triclinic C₁₀H₉N₃ (space group P1̄, triclinic), at p = 1.5 GPa by optB88-vdW (remark: doubtful) → electron band mass 6.26 m_e
monoclinic Ni₄La₂Sb₂CN (space group C2/m, monoclinic), +1.5% uniaxial strain parallel to [010] by HSE03 → average volume per atom 17 Å^3/atom
monoclinic PtSnSSe₃ (space group Pm, monoclinic) by rVV10 (remark: without LO-TO splitting) → top zone-centre optical mode 280 cm⁻¹
hexagonal Ni₁₅Pt (space group P6̄m2, hexagonal) by HSE06 → calculated electronic band gap 0.0 eV
rhombohedral NbCr₃Ag₂S₈ (space group R3̄m, rhombohedral), parallel spin alignment by r2SCAN-L → net magnetization 0.6 μB/atom
orthorhombic AgLiSc₂Se₄ (space group Ima2, orthorhombic) by PBEsol → E_form -1.3 eV per atom
stannite-type ZnCu₂SiTe₄, +1.5% (110) biaxial strain by PBEsol → strain-induced change in total energy 3.778 meV atom⁻¹, direction-averaged in-plane stress σip (positive for tension) 1.560 GPa
tetragonal PdRuHf₂P₂ (space group P4̄m2, tetragonal) by r2SCAN → C13 143.7 GPa, C33 206.8 GPa, C44 70.60 GPa, νH 0.356, polycrystalline P-wave velocity 4.931 km s⁻¹, aggregate shear-wave velocity VS 2.333 km s⁻¹
rhombohedral GaCu₂CoSc₄ (space group R3̄m, rhombohedral), -1.2% (101̄0) biaxial strain by r2SCAN → density of states N(E) averaged over approximately EF ± 0.2 eV 0.582 states/eV per atom, strain-induced change in total energy 2.615 meV atom⁻¹, direction-averaged in-plane stress σip (positive for tension) -2.080 GPa
triclinic C₆H₈F₄Hg₂N₂ (space group P1̄, triclinic) by rVV10 → E_form -0.5 eV per atom
monoclinic ZnPt₂Si₂ (space group C2/m, monoclinic) by LDA → incompressibility 170 GPa
C6H16Al2Cl4N2 (space group P-1) by r2SCAN+D3(BJ) → electron band mass 1.00 m_e
tetragonal Zn₂GeSiN₄ (space group I4̄, tetragonal) by r2SCAN (remark: doubtful) → direction-averaged hole mass mh (harmonic mean) 1.289 m_e
tetragonal ZnMgAu₂ (space group P4/mmm, tetragonal) by GAM → calculated electronic band gap 0.0 eV
hexagonal Pt₃Cr (space group P6₃/mmc, hexagonal) by PBEsol → average volume per atom 14 Å^3/atom [experiment: Pt3Cr (Pm-3m): volume 14.52 Å³/atom (diffraction)]
monoclinic NbTaSc₂O₈ (space group P2, monoclinic) by SevenNet-l3i5 (machine-learned potential) → E_form -3.1 eV per atom
tetragonal Cs₂N₃I (space group P4/mbm, tetragonal) by HSEsol (remark: doubtful) → electron band mass 0.67 m_e
orthorhombic AlZnSr₆ (space group Cmmm, orthorhombic) by PBEsol → density of states N(E) averaged over approximately EF ± 0.4 eV 0.986 states/eV per atom
ScSbSe3, sheet, -0.8% biaxial strain in its plane by PBEsol (remark: doubtful) → electron affinity 5.0 eV
trigonal Ga₂Sb₄N₃P₃ (space group P3m1, trigonal) by PET-MAD-S 1.6 (machine-learned potential) → average volume per atom 21 Å^3/atom
orthorhombic TcLiO₄ (space group Cmcm, orthorhombic), lattice fixed to that of LiMnO₄ by BLYP → calculated electronic band gap 2.8 eV
β-Mn2V2O7 (space group C2/m), -0.8% biaxial strain in the (001) plane by r2SCAN (remark: without LO-TO splitting) → top zone-centre optical mode 819 cm⁻¹
orthorhombic SnSrBaO₄ (space group Cmcm, orthorhombic) by MACE-MPA-0 (machine-learned potential) (remark: without LO-TO splitting) → top zone-centre optical mode 699 cm⁻¹
orthorhombic Mg₄SSe₂Te (space group C222, orthorhombic), +1.6% uniaxial strain parallel to [001] by HSE12s → calculated minimum direct band gap 3.305 eV
tetragonal In₂Ca₃O₆ (space group I4/mmm, tetragonal) by PBEsol → E_form -2.2 eV per atom
monoclinic TlKMg₂Cs₂Te₄ (space group Cm, monoclinic), under +1.5% shear between [100] and [010] by MACE-MPA-0 (machine-learned potential) → strain-induced change in total energy 0.328 meV atom⁻¹, shear stress τ 0.161 GPa
tetragonal Ga₂MgTe₄ (space group I422, tetragonal), at p = 6 GPa by PBEsol → average volume per atom 25 Å^3/atom
trigonal CsGeO₆Cl (space group P312, trigonal) by r2SCAN → average volume per atom 15 Å^3/atom
L10 MnGa (space group P4/mmm), +3% uniaxial strain along [110] by PET-OMat-S (machine-learned potential) (remark: not the ground state; doubtful: it relaxed to a cell whose proportions differ from the given one's by over 8%) → average volume per atom 14 Å^3/atom
monoclinic Ga₃In₂N₅ (space group Cm, monoclinic) by PET-OMat-S (machine-learned potential) → E_form -0.3 eV per atom
Nb2Ti3Mo4 (space group P-3m1) by SevenNet-l3i5 (machine-learned potential) → Voigt–Reuss–Hill shear modulus 36.49 GPa, E_VRH 102.1 GPa, C11 218.7 GPa, C12 151.2 GPa, C13 143.0 GPa, C33 203.0 GPa
monoclinic SnPd (space group P2₁/m, monoclinic) by HSE06 (remark: doubtful: it includes the strain energy of another functional's geometry) → E_form -0.6 eV per atom